DFT results

ordered Hf0.5Ti0.5SiC2 [P3m1, #156], under biaxial strain of +3% in the (0001) plane | DFT-PBE | unit cell dimension a: 3.354 angstrom | c-axis length: 10.79 angstrom | density ρ: 5.219 g/cm³ | mean nearest-neighbour distance: 1.980 angstrom | shortest Si nearest-neighbour distance: 1.902 angstrom | longest Si–X distance (X = first-shell neighbor): 2.022 angstrom
fluorite-type PtAl2 | SCAN | V/N: 16.8 Å3/atom; vs experiment: volume = 17.20 Å³/atom (diffraction)
ordered Cd0.25Zn0.75S0.5Se0.5 [R3m, #160] | rVV10 | electron effective mass: 0.10 m_e
H2FeO2 [P-3m1] | LDA+U | V/N: 7.7 Å3/atom; vs experiment: H2FeO2 (Cmcm): volume = 7.45 Å³/atom (diffraction)
PtSTe [P-6m2] | PBE+rVV10L | D(E_F): 0.584 states/eV per atom
MgHgS2 [R3m] | GW (G0W0@PBE) | theoretical E_gap: 1.50 eV
MnFeCo2Ni4 [Pmm2, #25], under uniaxial strain of -0.5% in the [001] direction | DFT-PBEsol | D(E) averaged from about 0.2 eV below to about 0.2 eV above E_F: 1.080 states/eV per atom | near-E_F spin polarization: -4.06 % | maximum site-projected spin moment: 2.731 Bohr magnetons | ΔE vs. the undeformed cell: 0.153 meV per atom | axial stress under uniaxial loading (tensile positive): -0.874 GPa
InGaAlAs3 [P1, #1] | PBE+D3(BJ) | electron effective mass: 0.05 m_e